Computed values

Compound	Symmetry	System	Functional	Result	measured
BaAlInPo4	P4222, no. 93	-	SCAN	mean electron effective mass 0.24 m_e	-
Ti8ZnC4 (titanium zinc carbide)	I4/m, no. 87	-	PBEsol	volume 13.1 Å³/atom	-
PdPt4	C2/m	+0.5% uniaxial strain along [010]	SevenNet-l3i5 (machine-learned potential)	energy relative to the unstrained cell 0.195 meV/atom; uniaxial stress, positive in tension 0.792 GPa	-
Mg-Lu-Al compound Mg3Lu4Al	P4/mmm, no. 123	biaxially strained by -1.2% in the (001) plane	PBEsol	calculated band gap 0.00 eV	-
FeNb2O6 (iron niobium oxide)	P42/mnm, no. 136	-	HSE06	net magnetic moment 0.44 μB/atom	-
epsilon-Ti2N	P42/mnm, no. 136	-	AM05	volume 12.0 Å³/atom	volume 12.37 Å³/atom (diffraction)
9R-BaRuO3	-	-	r2SCAN	density of states within about 0.4 eV of the Fermi level 0.590 states/eV per atom	-
Sr-Mg-Al compound SrMg6Al2	P4/mmm, no. 123	biaxially strained by +0.75% in the (001) plane	rSCAN	density of states within about 0.2 eV of the Fermi level 0.350 states/eV per atom; energy relative to the unstrained cell 0.521 meV/atom; mean in-plane stress, positive in tension 0.405 GPa	-
Mn4Fe2GeSi	P-4m2, no. 115	-3.6% biaxial strain parallel to (001), zero out-of-plane strain	TM	density of states within about 0.2 eV of the Fermi level 0.285 states/eV per atom; spin polarisation near the Fermi level 58.52 %; largest spin moment on one atom 2.134 μB	-
Pt3NiS8	R-3m	+2.4% biaxial strain in the (10-10) plane	r²SCAN+D3(BJ)	energy relative to the unstrained cell 6.972 meV/atom; mean in-plane stress, positive in tension 2.449 GPa	-
CaPt2ZnGe (calcium platinum zinc germanide)	P4/nmm, no. 129	in the CaPt2ZnSi lattice	LDA	density of states within about 0.2 eV of the Fermi level 0.485 states/eV per atom	-
InGa4P2N2Sb	Cm, no. 8	-	BLYP	volume 20.7 Å³/atom	-
Ba-Cu-Zn compound BaCuZn2	R-3m, no. 166	-	r2SCAN	reflectance at 589 nm 70.54 %; refractive index at 589 nm 1.107; extinction coefficient at 589 nm 3.255; refractive index at 193 nm 0.785; extinction coefficient at 193 nm 1.467	-
Ag2CdGeSe3Te	Cm, no. 8	[100] axis strained by +1%, remaining dimensions unchanged	SOGGA	energy relative to the unstrained cell 0.615 meV/atom; uniaxial stress, positive in tension 0.774 GPa	-
TiScBr6 (titanium scandium bromide)	R-3, no. 148	-	SevenNet-l3i5 (machine-learned potential)	bulk modulus 19 GPa	-
Cs2InF5 (cesium indium fluoride)	P4/mmm, no. 123	-	SevenNet-l3i5 (machine-learned potential)	formation energy -2.76 eV/atom	-